We ran LDA on the Zn(Al) defect in wurtzite aluminum arsenide [P63mc, #186] (12.5% Zn) and found that its length of lattice vector a is 3.973 angstrom, its lattice parameter c is 6.556 angstrom, its average distance from the impurity site to the 4 nearest atoms is 2.413 angstrom and its atomic volume change ΔΩ/Ω_0 is -0.652 %. We ran WC on the (11-20) surface of InBAsBi [R3m] (6.2 Å film) (remark: doubtful) and found that its E_vac − E_F is 4.53 eV. We ran PBE on a (110) thin film of CoFe (about 10 Å thick) and found that its length of lattice vector a is 2.845 angstrom, its lattice parameter b is 4.023 angstrom, its avg. NN distance r_NN is 2.423 angstrom and its distance between the outermost atomic planes is 8.087 angstrom. When an atomically thin sheet of α-germanium selenide (1 layer) is calculated with LDA, the electron affinity χ is 3.70 eV. Experiment gives GeSe (Pnma) an electron affinity of 4.27 eV (ionisation energy less the band gap).